With PET-OMAD-S (machine-learned potential), we obtain for WMo3N4 (space group P-6m2) a mean atomic volume of 9.9 Å3/atom.
Calculations on Bh CoPt (space group P-6m2) (at 8 GPa) with GGA-PBEsol yield a mean atomic volume of 12.7 Å3/atom. In the lab, CoPt (P4/mmm) at ambient pressure shows a volume of 13.34 Å³/atom (diffraction).